Relaxed structures from a DFT study of Ca on B's site in BN (F-43m)

They can include metastable forms and reference structures, such as a clean host or a free molecule. Learned potentials proposed many of the starting structures, and made any amorphous part.

A periodic cell (B139CaN140, charge +2, atomic moments summing to 2.5 μB), relaxed in r2SCAN with forces of up to 0.12 eV/Å left:
280
Lattice="0 -10.829 -7.2194 10.829 7.2194 0 7.2194 0 10.829" pbc="T T T"
N 2.76 -8.073 -6.304
N 1.142 -9.692 -6.082
N 9.668 -4.772 -6.059
B 3.639 -9.013 -5.399
B 1.821 -7.191 -5.404
B 5.414 -7.221 -5.41
B 7.188 -5.427 -5.399
B 10.853 -1.746 -5.357
B 8.96 -3.623 -5.349
N 2.756 -9.915 -4.46
N 0.916 -8.072 -4.464
N 4.524 -8.117 -4.5
N 2.719 -6.306 -4.507
N 6.309 -6.323 -4.501
N 4.519 -4.51 -4.513
N 8.074 -4.526 -4.461
N 6.32 -2.703 -4.514
N 9.929 -2.711 -4.513
B 1.816 -9.01 -3.581
B 3.615 -7.214 -3.604
B 7.217 -7.226 -3.6
B 1.807 -5.414 -3.61
B 5.41 -5.412 -3.604
B 9.01 -5.429 -3.574
B 3.617 -3.612 -3.614
B 7.196 -3.599 -3.584
B 10.827 -3.609 -3.598
B 9.017 -1.795 -3.601
B 10.822 0.025 -3.585
N 2.712 -8.111 -2.696
N 6.32 -8.123 -2.7
N 4.515 -6.315 -2.705
N 8.117 -6.325 -2.692
N 2.717 -4.52 -2.712
N 6.312 -4.511 -2.698
N 9.923 -4.513 -2.703
N 4.526 -2.713 -2.714
N 8.119 -2.703 -2.703
N 11.729 -2.704 -2.706
N 6.317 -0.901 -2.707
N 9.923 -0.897 -2.703
N 8.118 0.902 -2.707
N 11.732 0.916 -2.696
B 3.609 -9.021 -1.805
B 5.417 -7.214 -1.808
B 3.614 -5.417 -1.802
B 7.219 -5.409 -1.8
B 10.831 -5.416 -1.8
B 1.818 -3.635 -1.814
B 5.418 -3.61 -1.799
B 9.023 -3.605 -1.798
B 12.629 -3.612 -1.808
B 3.639 -1.818 -1.816
B 7.217 -1.8 -1.799
B 10.824 -1.8 -1.801
B 5.418 0.001 -1.805
B 9.017 0.002 -1.8
B 12.631 0.008 -1.797
B 7.215 1.802 -1.807
B 10.824 1.807 -1.798
N 1.134 -1.132 -1.13
N 4.506 -8.111 -0.912
N 8.127 -8.124 -0.901
N 2.706 -6.31 -0.9
N 6.319 -6.308 -0.909
N 9.929 -6.318 -0.902
N 4.523 -4.519 -0.902
N 8.122 -4.51 -0.901
N 11.731 -4.512 -0.904
N 2.757 -2.755 -0.912
N 6.318 -2.708 -0.9
N 9.925 -2.704 -0.902
N 13.525 -2.704 -0.914
N 4.516 -0.906 -0.902
N 8.119 -0.901 -0.899
N 11.726 -0.897 -0.903
N 6.316 0.901 -0.901
N 9.922 0.904 -0.9
N 8.117 2.703 -0.903
N 11.731 2.708 -0.9
N 9.929 4.511 -0.896
B 5.402 -9.009 -0.032
B 3.603 -7.211 -0.003
B 7.231 -7.195 -0.024
B 5.42 -5.41 -0.001
B 9.03 -5.409 -0.002
B 12.632 -5.418 -0.004
B 3.632 -3.631 0.009
B 7.223 -3.606 0.004
B 10.828 -3.607 -0.002
B 14.412 -3.618 -0.028
B 1.86 -1.86 -0.019
B 5.42 -1.807 0.005
B 9.023 -1.802 0.003
B 12.622 -1.802 -0.007
B 3.621 -0.004 0.002
B 7.217 -0.001 0.004
B 10.823 0.002 0.003
B 5.412 1.799 -0.001
B 9.018 1.799 0.002
B 12.632 1.805 0.005
B 7.192 3.583 -0.007
B 10.826 3.598 0.005
B 8.959 5.348 0.014
N 6.304 -8.071 0.853
N 4.505 -6.303 0.896
N 8.127 -6.313 0.899
N 11.732 -6.317 0.899
N 2.706 -4.511 0.906
N 6.32 -4.512 0.903
N 9.929 -4.509 0.9
N 13.533 -4.513 0.898
N 4.517 -2.712 0.907
N 8.124 -2.706 0.904
N 11.731 -2.705 0.899
N 15.291 -2.69 0.85
N 2.709 -0.902 0.901
N 6.317 -0.905 0.907
N 9.925 -0.9 0.904
N 13.522 -0.892 0.893
N 4.513 0.9 0.907
N 8.118 0.901 0.906
N 11.727 0.906 0.904
N 6.306 2.696 0.907
N 9.92 2.703 0.908
N 8.07 4.461 0.92
N 11.725 4.512 0.901
B 7.213 -8.961 1.739
B 16.179 -3.598 1.736
B 5.402 -7.184 1.79
B 9.035 -7.211 1.797
B 7.225 -5.408 1.803
B 10.832 -5.41 1.798
B 5.42 -3.612 1.81
B 9.027 -3.607 1.804
B 12.628 -3.609 1.798
B 3.619 -1.813 1.814
B 7.222 -1.807 1.808
B 10.827 -1.803 1.803
B 14.404 -1.789 1.788
B 5.418 -0.006 1.81
B 9.022 -0.002 1.808
B 12.623 0.007 1.805
B 7.212 1.792 1.809
B 10.826 1.801 1.81
B 14.434 1.812 1.809
B 9.007 3.574 1.822
B 12.638 3.603 1.815
B 1.864 0.02 1.862
B 10.816 5.349 1.871
N 6.06 -9.667 2.444
N 8.119 -8.123 2.709
N 6.317 -6.313 2.704
N 9.933 -6.313 2.703
N 4.512 -4.513 2.709
N 8.126 -4.512 2.706
N 11.734 -4.51 2.703
N 15.342 -4.506 2.711
N 6.321 -2.711 2.71
N 9.929 -2.706 2.706
N 13.533 -2.703 2.701
N 4.517 -0.908 2.714
N 8.123 -0.905 2.711
N 11.731 -0.9 2.707
N 15.294 -0.852 2.688
N 6.316 0.896 2.715
N 9.925 0.901 2.711
N 13.526 0.913 2.706
N 8.112 2.692 2.719
N 11.729 2.706 2.712
N 13.536 4.51 2.709
N 11.725 6.321 2.709
N 9.909 4.463 2.759
B 9.085 -8.969 3.631
B 7.222 -7.207 3.606
B 10.855 -7.195 3.603
B 5.414 -5.41 3.611
B 9.029 -5.411 3.605
B 12.636 -5.409 3.605
B 7.223 -3.612 3.609
B 10.831 -3.608 3.604
B 14.427 -3.606 3.607
Ca 18.012 -3.604 3.619
B 5.42 -1.813 3.612
B 9.026 -1.807 3.609
B 12.63 -1.801 3.607
B 16.18 -1.736 3.596
B 3.635 -0.008 3.635
B 7.221 -0.007 3.613
B 10.829 -0.001 3.611
B 14.414 0.028 3.616
B 5.423 1.802 3.619
B 9.024 1.794 3.618
B 12.63 1.807 3.614
B 10.834 3.584 3.637
B 14.441 3.606 3.614
B 12.641 5.406 3.618
N 8.126 -6.317 4.51
N 11.746 -6.305 4.513
N 6.318 -4.514 4.512
N 9.933 -4.514 4.507
N 13.538 -4.51 4.513
N 4.512 -2.712 4.512
N 8.125 -2.711 4.512
N 11.736 -2.707 4.508
N 15.345 -2.71 4.504
N 6.319 -0.908 4.515
N 9.929 -0.904 4.512
N 13.537 -0.898 4.51
N 17.151 -0.902 4.505
N 4.523 0.902 4.527
N 8.123 0.897 4.517
N 11.732 0.902 4.513
N 15.339 0.906 4.513
N 9.926 2.695 4.524
N 13.536 2.706 4.513
N 11.732 4.509 4.516
N 13.538 6.313 4.516
B 7.218 -5.417 5.41
B 10.837 -5.407 5.412
B 5.412 -3.614 5.413
B 9.028 -3.616 5.405
B 12.634 -3.605 5.413
B 7.221 -1.811 5.411
B 10.835 -1.806 5.406
B 14.432 -1.794 5.419
B 5.421 -0.006 5.417
B 9.028 -0.004 5.413
B 12.636 0.003 5.412
B 16.236 0.009 5.422
B 7.225 1.803 5.415
B 10.832 1.8 5.418
B 14.436 1.807 5.418
B 9.029 3.604 5.422
B 12.637 3.607 5.417
B 14.439 5.406 5.414
N 8.125 -4.524 6.306
N 6.317 -2.713 6.314
N 9.937 -2.716 6.304
N 8.126 -0.908 6.316
N 11.744 -0.904 6.306
N 15.341 -0.901 6.316
N 6.319 0.903 6.318
N 9.932 0.899 6.317
N 13.536 0.903 6.317
N 17.143 0.905 6.319
N 11.733 2.706 6.316
N 15.339 2.707 6.317
N 13.536 4.509 6.317
N 15.34 6.313 6.314
B 7.214 -3.635 7.196
B 9.04 -1.82 7.192
B 12.64 -1.801 7.215
B 7.223 -0.003 7.209
B 10.854 0.002 7.198
B 14.435 0.004 7.222
B 9.035 1.807 7.214
B 12.636 1.807 7.218
B 16.236 1.805 7.22
B 10.833 3.611 7.216
B 14.436 3.607 7.217
B 16.237 5.404 7.211
N 8.135 -2.757 8.075
N 6.321 -0.9 8.122
N 9.978 -0.918 8.075
N 8.121 0.896 8.123
N 11.736 0.903 8.12
N 9.929 2.706 8.121
N 13.537 2.707 8.12
N 17.143 2.704 8.121
N 15.341 4.511 8.122
B 7.242 -1.862 8.97
B 9.082 -0.024 8.971
B 10.837 1.81 9.018
B 12.634 3.609 9.016
B 16.235 3.601 9.018
B 14.43 5.406 9.014
N 9.931 0.897 9.931
N 11.736 2.709 9.924
N 13.534 4.511 9.924

A periodic cell (B63CaN64, charge +2, net moment 3 μB), relaxed in HSE06:
128
Lattice="-7.2194 0 7.2194 0 7.2194 7.2194 -7.2194 7.2194 0" pbc="T T T"
B -3.61 3.609 0.017
Ca -7.22 7.218 0.026
B -3.615 1.809 1.812
B -5.41 3.604 1.812
B -1.811 3.614 1.812
B -3.605 5.408 1.812
N -2.708 2.706 2.704
N -4.513 4.511 2.704
N -6.323 6.322 2.699
N -8.117 8.115 2.699
B -3.61 0.013 3.611
B -5.407 1.811 3.602
B -1.811 1.809 3.613
B -7.205 3.609 3.611
B -3.61 3.609 3.609
B -0.015 3.609 3.611
B -9.03 5.409 3.63
B -5.41 5.408 3.613
B -1.813 5.406 3.602
B -7.22 7.218 3.617
B -3.61 7.204 3.611
B -5.41 9.028 3.63
N -4.512 2.707 4.509
N -6.314 4.511 4.51
N -2.708 4.511 4.509
N -8.122 6.316 4.512
N -4.513 6.313 4.51
N -9.926 8.124 4.51
N -6.318 8.12 4.512
N -8.126 9.925 4.51
B -5.358 0 5.358
B -3.603 1.812 5.408
B -7.219 1.86 5.359
B -9.029 3.63 5.411
B -5.407 3.616 5.408
B -1.813 3.602 5.408
B -10.808 5.41 5.411
B -7.216 5.417 5.416
B -3.618 5.406 5.407
B -0.002 5.357 5.358
B -9.021 7.222 5.416
B -5.418 7.215 5.416
B -1.862 7.218 5.358
B -7.223 9.02 5.416
B -3.631 9.027 5.411
B -5.411 10.807 5.411
N -6.319 2.706 6.319
N -8.122 4.513 6.315
N -4.513 4.512 6.312
N -9.925 6.317 6.315
N -6.318 6.316 6.315
N -2.708 6.318 6.318
N -11.732 8.119 6.318
N -8.122 8.12 6.316
N -4.515 8.12 6.315
N -9.927 9.925 6.312
N -6.318 9.924 6.315
N -8.121 11.731 6.319
B -7.217 3.62 7.218
B -3.61 3.609 7.207
B -9.022 5.416 7.222
B -5.417 5.416 7.217
B -10.819 7.221 7.219
B -7.22 7.218 7.219
B -3.621 7.216 7.218
B -9.023 9.021 7.217
B -5.418 9.02 7.222
B -12.575 9.082 7.231
B -1.861 9.078 7.219
B -7.222 10.817 7.219
B -9.084 12.574 7.231
B -5.36 12.578 7.219
N -8.115 2.704 8.115
N -9.926 4.511 8.123
N -6.317 4.513 8.12
N -11.734 6.323 8.115
N -8.122 6.316 8.12
N -4.514 6.316 8.12
N -9.925 8.121 8.12
N -6.317 8.121 8.12
N -2.706 8.114 8.115
N -8.123 9.924 8.12
N -4.513 9.925 8.123
N -11.694 9.964 8.13
N -9.965 11.692 8.13
N -6.324 11.732 8.115
N -13.291 8.366 8.349
N -8.368 13.291 8.348
B -5.409 3.629 9.029
B -7.222 5.416 9.021
B -3.63 5.407 9.03
B -9.022 7.216 9.021
B -5.417 7.221 9.021
B -10.81 9.029 9.03
B -7.217 9.021 9.021
B -9.031 10.808 9.029
B -12.577 7.235 9.078
B -14.422 9.08 9.078
B -7.237 12.576 9.078
B -9.082 14.421 9.078
N -8.125 4.512 9.924
N -9.927 6.313 9.924
N -6.317 6.316 9.923
N -8.123 8.121 9.923
N -4.513 8.123 9.924
N -9.927 9.925 9.927
N -6.315 9.925 9.925
N -11.733 11.731 9.927
N -11.695 8.131 9.962
N -13.527 9.962 9.962
N -8.132 11.694 9.962
N -9.964 13.526 9.962
B -5.41 5.409 10.809
B -7.22 7.218 10.816
B -9.029 9.028 10.809
B -10.829 10.828 10.83
N -8.119 6.32 11.73
N -9.959 8.131 11.699
N -6.321 8.117 11.729
N -11.732 9.925 11.732
N -8.132 9.957 11.7
N -13.527 11.699 11.7
N -9.927 11.731 11.732
N -11.7 13.525 11.699
N -8.358 8.356 13.291
N -13.301 13.3 13.291
N -9.958 9.957 13.526
N -11.701 11.699 13.526

A periodic cell (B63CaN64, charge +1, net moment 2 μB), relaxed in HSE06 with forces of up to 0.31 eV/Å left:
128
Lattice="-7.2194 0 7.2194 0 7.2194 7.2194 -7.2194 7.2194 0" pbc="T T T"
Ca -7.226 7.226 0.18
N -2.707 2.705 2.699
N -4.513 4.511 2.699
N -6.324 6.323 2.69
N -8.114 8.113 2.69
B -3.625 0.007 3.618
B -1.813 1.811 3.611
B -7.212 3.594 3.617
B -3.61 3.608 3.606
B -0.008 3.624 3.618
B -9.035 5.403 3.633
B -5.407 5.405 3.611
B -7.219 7.218 3.615
B -3.595 7.21 3.617
B -5.404 9.034 3.633
N -4.513 2.706 4.505
N -6.314 4.512 4.505
N -2.707 4.511 4.505
N -8.123 6.315 4.507
N -4.513 6.313 4.505
N -9.926 8.123 4.505
N -6.316 8.122 4.507
N -8.125 9.925 4.505
B -3.608 1.807 5.405
B -5.411 3.61 5.405
B -1.808 3.606 5.406
B -7.217 5.413 5.414
B -3.612 5.41 5.405
B -9.025 7.221 5.415
B -5.415 7.216 5.414
B -7.222 9.024 5.415
B -3.618 9.026 5.408
B -5.413 10.823 5.409
N -6.316 2.706 6.316
N -8.12 4.511 6.312
N -4.513 4.511 6.307
N -9.927 6.318 6.312
N -6.316 6.315 6.312
N -2.708 6.314 6.316
N -11.73 8.123 6.316
N -8.123 8.121 6.312
N -4.513 8.119 6.312
N -9.926 9.925 6.308
N -6.319 9.926 6.312
N -8.124 11.729 6.316
B -5.344 1.873 7.208
B -7.213 3.615 7.214
B -3.61 3.609 7.2
B -1.875 5.343 7.208
B -9.022 5.416 7.217
B -5.416 5.415 7.214
B -10.822 7.224 7.215
B -7.22 7.218 7.217
B -3.617 7.212 7.214
B -9.023 9.022 7.215
B -5.418 9.021 7.217
B -7.226 10.821 7.215
N -8.109 2.703 8.112
N -9.925 4.512 8.117
N -6.313 4.513 8.119
N -11.733 6.328 8.113
N -8.121 6.317 8.117
N -4.515 6.312 8.119
N -9.925 8.125 8.119
N -6.318 8.12 8.117
N -2.705 8.108 8.112
N -8.126 9.924 8.119
N -4.514 9.924 8.117
N -11.691 9.967 8.127
N -9.968 11.69 8.127
N -6.329 11.732 8.113
N -13.247 8.405 8.384
N -8.408 13.247 8.384
B -9.027 3.613 9.021
B -5.405 3.635 9.03
B -10.824 5.411 9.021
B -7.22 5.418 9.021
B -3.636 5.403 9.03
B -9.021 7.219 9.02
B -5.419 7.218 9.021
B -10.804 9.033 9.03
B -7.22 9.019 9.021
B -3.615 9.025 9.021
B -9.035 10.802 9.03
B -5.412 10.823 9.021
B -7.208 1.884 9.086
B -12.554 7.227 9.085
B -1.886 7.207 9.086
B -7.229 12.553 9.085
N -8.124 4.512 9.918
N -9.926 6.314 9.918
N -6.316 6.314 9.92
N -8.124 8.122 9.92
N -4.514 8.123 9.918
N -9.927 9.925 9.926
N -6.316 9.925 9.918
N -11.734 11.732 9.927
N -11.689 8.132 9.963
N -13.525 9.968 9.963
N -8.134 11.688 9.963
N -9.97 13.524 9.963
B -9.023 5.415 10.823
B -5.414 5.413 10.821
B -7.22 7.218 10.821
B -9.027 9.025 10.819
B -5.417 9.021 10.823
B -10.83 10.829 10.833
N -8.121 6.318 11.716
N -9.955 8.121 11.698
N -6.319 8.119 11.716
N -11.732 9.928 11.732
N -8.123 9.953 11.698
N -13.538 11.705 11.7
N -9.929 11.73 11.732
N -11.706 13.536 11.7
B -9.047 7.247 12.59
B -7.249 9.044 12.59
B -9.027 10.835 12.628
B -14.41 12.614 12.594
B -10.824 12.631 12.628
B -12.615 14.409 12.594
N -8.297 8.294 13.333
N -13.37 13.37 13.345
N -9.955 9.954 13.53
N -11.705 11.703 13.532
B -9.058 9.056 14.383
B -10.829 10.828 14.433
B -12.603 12.602 14.386

A periodic cell (B63CaN64, net moment 1 μB), relaxed in HSE06:
128
Lattice="-7.2194 0 7.2194 0 7.2194 7.2194 -7.2194 7.2194 0" pbc="T T T"
Ca -7.22 7.219 0.259
N -2.705 2.704 2.694
N -4.515 4.513 2.694
N -6.331 6.329 2.681
N -8.109 8.108 2.681
B -1.806 1.805 3.599
B -3.61 3.609 3.601
B -5.414 5.412 3.599
B -7.22 7.218 3.604
N -4.511 2.707 4.501
N -6.316 4.515 4.502
N -2.709 4.51 4.501
N -8.123 6.316 4.506
N -4.516 6.314 4.502
N -9.923 8.123 4.502
N -6.317 8.121 4.506
N -8.124 9.922 4.502
B -3.607 1.805 5.404
B -5.414 3.611 5.404
B -1.807 3.606 5.404
B -7.218 5.414 5.41
B -3.613 5.412 5.404
B -9.025 7.221 5.41
B -5.415 7.216 5.41
B -7.222 9.023 5.411
B -3.614 9.025 5.411
B -5.414 10.825 5.411
N -6.311 2.713 6.312
N -8.119 4.513 6.312
N -4.514 4.512 6.304
N -9.925 6.319 6.311
N -6.318 6.316 6.311
N -2.715 6.31 6.312
N -11.724 8.127 6.312
N -8.122 8.121 6.311
N -4.515 8.118 6.311
N -9.926 9.924 6.305
N -6.32 9.923 6.312
N -8.128 11.723 6.312
B -5.345 1.874 7.219
B -7.211 3.612 7.212
B -3.61 3.609 7.205
B -1.875 5.344 7.219
B -9.023 5.416 7.216
B -5.415 5.413 7.214
B -10.825 7.227 7.212
B -7.22 7.218 7.216
B -3.614 7.21 7.212
B -9.025 9.024 7.214
B -5.417 9.021 7.216
B -7.229 10.824 7.212
N -8.107 2.707 8.11
N -9.925 4.513 8.116
N -6.313 4.515 8.119
N -11.731 6.332 8.111
N -8.121 6.317 8.116
N -4.517 6.311 8.119
N -9.923 8.126 8.119
N -6.319 8.119 8.116
N -2.709 8.105 8.111
N -8.127 9.922 8.119
N -4.514 9.924 8.116
N -11.681 9.977 8.127
N -9.978 11.679 8.127
N -6.333 11.73 8.11
N -13.24 8.417 8.344
N -8.419 13.239 8.344
B -9.022 3.611 9.018
B -5.402 3.633 9.033
B -10.827 5.416 9.018
B -7.219 5.416 9.023
B -3.634 5.401 9.033
B -9.022 7.219 9.022
B -5.417 7.218 9.023
B -10.805 9.036 9.033
B -7.221 9.021 9.023
B -3.612 9.02 9.018
B -9.037 10.804 9.033
B -5.418 10.826 9.018
B -12.554 7.263 9.069
B -14.394 9.103 9.069
B -7.266 12.553 9.069
B -9.105 14.393 9.069
N -8.123 4.512 9.92
N -9.926 6.316 9.92
N -6.317 6.316 9.921
N -8.123 8.121 9.921
N -4.514 8.121 9.92
N -9.924 9.923 9.933
N -6.317 9.925 9.92
N -11.735 11.733 9.933
N -11.686 8.131 9.968
N -13.527 9.972 9.968
N -8.132 11.684 9.968
N -9.973 13.525 9.968
B -7.219 3.62 10.836
B -9.021 5.417 10.825
B -5.415 5.413 10.828
B -10.818 7.22 10.836
B -7.22 7.218 10.828
B -3.622 7.217 10.836
B -12.622 9.035 10.85
B -9.025 9.023 10.828
B -5.418 9.02 10.825
B -10.829 10.828 10.835
B -7.221 10.817 10.836
B -9.037 12.621 10.85
N -8.121 6.318 11.72
N -9.952 8.118 11.704
N -6.319 8.119 11.72
N -11.73 9.928 11.736
N -8.12 9.95 11.705
N -13.539 11.706 11.705
N -9.929 11.729 11.736
N -11.707 13.538 11.704
B -9.041 7.249 12.603
B -7.251 9.038 12.603
B -9.026 10.831 12.63
B -14.408 12.618 12.603
B -10.826 12.632 12.63
B -12.618 14.407 12.603
N -8.276 8.273 13.359
N -13.383 13.383 13.359
N -9.953 9.952 13.535
N -11.706 11.705 13.534
B -9.048 9.046 14.384
B -10.83 10.828 14.432
B -12.611 12.61 14.384

A periodic cell (B63CaN64, charge -1), relaxed in HSE06:
128
Lattice="-7.2194 0 7.2194 0 7.2194 7.2194 -7.2194 7.2194 0" pbc="T T T"
Ca -7.219 7.219 0.026
N -2.706 2.704 2.703
N -4.514 4.513 2.703
N -6.325 6.323 2.704
N -8.115 8.113 2.704
B -3.61 3.609 3.609
B -5.418 5.417 3.607
B -7.22 7.218 3.607
B -9.021 9.02 3.607
N -4.514 2.705 4.51
N -6.316 4.513 4.511
N -2.707 4.512 4.511
N -8.123 6.315 4.513
N -4.514 6.315 4.511
N -9.926 8.122 4.511
N -6.316 8.122 4.513
N -8.123 9.924 4.511
B -5.418 3.607 5.417
B -7.22 5.413 5.414
B -3.609 5.416 5.417
B -9.025 7.218 5.414
B -5.415 7.218 5.414
B -10.831 9.021 5.417
B -7.22 9.024 5.414
B -9.022 10.83 5.417
N -6.322 2.708 6.321
N -8.123 4.514 6.314
N -4.514 4.513 6.313
N -9.924 6.315 6.314
N -6.318 6.317 6.316
N -2.709 6.321 6.32
N -11.73 8.116 6.32
N -8.122 8.12 6.316
N -4.516 8.121 6.314
N -9.926 9.924 6.313
N -6.317 9.923 6.314
N -8.117 11.729 6.321
B -7.218 3.606 7.219
B -9.025 5.413 7.219
B -5.414 5.413 7.219
B -10.832 7.22 7.219
B -7.22 7.218 7.219
B -3.608 7.217 7.219
B -9.026 9.024 7.219
B -5.415 9.024 7.219
B -10.83 10.828 7.225
B -7.221 10.831 7.219
B -12.592 9.065 7.268
B -9.067 12.591 7.267
N -8.115 2.707 8.113
N -9.926 4.512 8.12
N -6.316 4.514 8.121
N -11.731 6.323 8.113
N -8.122 6.317 8.119
N -4.516 6.314 8.121
N -9.924 8.122 8.121
N -6.318 8.12 8.119
N -2.709 8.113 8.113
N -8.124 9.923 8.121
N -4.514 9.925 8.12
N -11.691 9.967 8.122
N -9.968 11.689 8.122
N -6.325 11.729 8.113
N -13.308 8.35 8.344
N -8.352 13.306 8.344
B -9.021 3.606 9.02
B -10.832 5.417 9.02
B -7.22 5.413 9.025
B -9.025 7.219 9.025
B -5.414 7.218 9.025
B -10.819 9.031 9.032
B -7.22 9.024 9.024
B -3.608 9.019 9.02
B -12.626 10.839 9.032
B -9.033 10.817 9.032
B -5.419 10.83 9.02
B -10.841 12.625 9.032
B -12.591 7.271 9.065
B -14.387 9.066 9.065
B -7.272 12.59 9.065
B -9.068 14.386 9.065
N -8.123 4.512 9.923
N -9.926 6.315 9.923
N -6.316 6.315 9.922
N -8.123 8.122 9.922
N -4.514 8.122 9.923
N -9.928 9.926 9.927
N -6.316 9.925 9.923
N -11.732 11.73 9.927
N -11.691 8.123 9.966
N -13.535 9.967 9.966
N -8.124 11.69 9.966
N -9.968 13.533 9.966
B -9.022 5.417 10.83
B -10.829 7.224 10.83
B -7.22 7.218 10.831
B -12.627 9.031 10.84
B -9.031 9.03 10.82
B -5.418 9.02 10.83
B -14.434 10.829 10.83
B -10.83 10.828 10.83
B -7.226 10.827 10.83
B -12.628 12.626 10.82
B -9.032 12.625 10.841
B -10.83 14.432 10.83
N -8.117 6.321 11.726
N -9.965 8.122 11.692
N -6.322 8.116 11.726
N -11.731 9.927 11.73
N -8.123 9.964 11.692
N -13.536 11.692 11.692
N -9.928 11.73 11.73
N -11.694 13.534 11.692
B -9.062 7.267 12.594
B -10.839 9.03 12.627
B -7.268 9.06 12.594
B -12.628 10.819 12.627
B -9.031 10.837 12.627
B -14.391 12.596 12.594
B -10.82 12.627 12.627
B -12.597 14.39 12.594
N -8.337 8.336 13.314
N -13.322 13.321 13.314
N -9.965 9.964 13.533
N -11.694 11.693 13.533
B -9.063 9.061 14.386
B -10.83 10.828 14.433
B -12.596 12.595 14.386

A periodic cell (B63CaN64, net moment 1 μB), relaxed in HSE06 with forces of up to 0.12 eV/Å left:
128
Lattice="-7.2194 0 7.2194 0 7.2194 7.2194 -7.2194 7.2194 0" pbc="T T T"
Ca -7.25 7.182 0.24
N -2.704 2.705 2.695
N -4.513 4.515 2.694
N -6.332 6.326 2.682
N -8.112 8.106 2.682
B -1.806 1.806 3.6
B -3.609 3.61 3.602
B -9.037 5.4 3.636
B -5.412 5.413 3.6
B -7.221 7.217 3.605
N -4.51 2.709 4.501
N -6.315 4.515 4.502
N -2.707 4.511 4.501
N -8.123 6.315 4.507
N -4.515 6.315 4.502
N -9.922 8.123 4.502
N -6.318 8.121 4.505
N -8.122 9.923 4.502
B -3.607 1.806 5.405
B -9.025 3.613 5.411
B -5.413 3.611 5.405
B -1.806 3.607 5.404
B -10.825 5.413 5.411
B -7.217 5.414 5.412
B -3.612 5.412 5.403
B -9.024 7.221 5.411
B -5.415 7.217 5.41
B -7.221 9.023 5.411
B -3.614 9.025 5.41
B -5.413 10.824 5.41
N -6.31 2.716 6.31
N -8.119 4.514 6.311
N -4.512 4.514 6.305
N -9.924 6.319 6.311
N -6.317 6.317 6.311
N -2.711 6.312 6.315
N -11.721 8.128 6.309
N -8.121 8.121 6.311
N -4.514 8.118 6.312
N -9.924 9.926 6.305
N -6.32 9.925 6.312
N -8.126 11.728 6.315
B -7.21 3.612 7.211
B -3.613 3.606 7.206
B -1.88 5.339 7.217
B -9.022 5.416 7.215
B -5.415 5.413 7.214
B -10.825 7.228 7.211
B -7.219 7.219 7.216
B -3.613 7.211 7.214
B -9.024 9.023 7.214
B -5.416 9.022 7.216
B -12.572 9.085 7.225
B -7.226 10.825 7.214
N -8.107 2.709 8.109
N -9.924 4.514 8.115
N -6.313 4.515 8.117
N -11.729 6.331 8.109
N -8.12 6.318 8.115
N -4.516 6.312 8.119
N -9.922 8.125 8.117
N -6.318 8.12 8.116
N -2.706 8.105 8.112
N -8.126 9.922 8.119
N -4.513 9.925 8.116
N -11.682 9.975 8.122
N -9.978 11.679 8.128
N -6.333 11.733 8.112
N -13.264 8.393 8.319
N -8.435 13.224 8.371
B -9.02 3.611 9.016
B -5.403 3.629 9.029
B -10.827 5.418 9.016
B -7.218 5.416 9.021
B -3.639 5.4 9.034
B -9.022 7.22 9.021
B -5.417 7.219 9.022
B -10.809 9.034 9.03
B -7.219 9.021 9.022
B -3.611 9.023 9.019
B -9.037 10.799 9.034
B -5.415 10.827 9.019
B -12.561 7.272 9.057
B -14.385 9.095 9.056
B -7.255 12.548 9.082
B -9.109 14.404 9.082
N -8.121 4.513 9.918
N -9.924 6.317 9.918
N -6.316 6.317 9.921
N -8.121 8.122 9.92
N -4.513 8.123 9.919
N -9.926 9.922 9.932
N -6.316 9.925 9.919
N -11.735 11.731 9.932
N -11.689 8.129 9.964
N -13.529 9.968 9.964
N -8.133 11.682 9.97
N -9.975 13.524 9.971
B -7.216 3.618 10.833
B -9.02 5.418 10.823
B -5.414 5.414 10.826
B -10.819 7.221 10.833
B -7.217 7.221 10.828
B -3.623 7.219 10.838
B -12.624 9.034 10.845
B -9.024 9.024 10.826
B -5.416 9.021 10.825
B -10.83 10.827 10.835
B -7.219 10.815 10.838
N -8.118 6.32 11.719
N -9.951 8.119 11.704
N -6.316 8.122 11.719
N -11.73 9.927 11.734
N -8.119 9.951 11.703
N -13.538 11.706 11.704
N -9.929 11.728 11.736
N -11.705 13.538 11.703
B -9.036 7.254 12.601
B -7.245 9.042 12.605
B -14.403 12.621 12.6
B -12.615 14.413 12.603
N -8.273 8.282 13.355
N -13.373 13.384 13.353
N -9.952 9.952 13.534
N -11.705 11.705 13.534
B -9.042 9.051 14.384
B -10.828 10.829 14.432
B -12.605 12.615 14.383
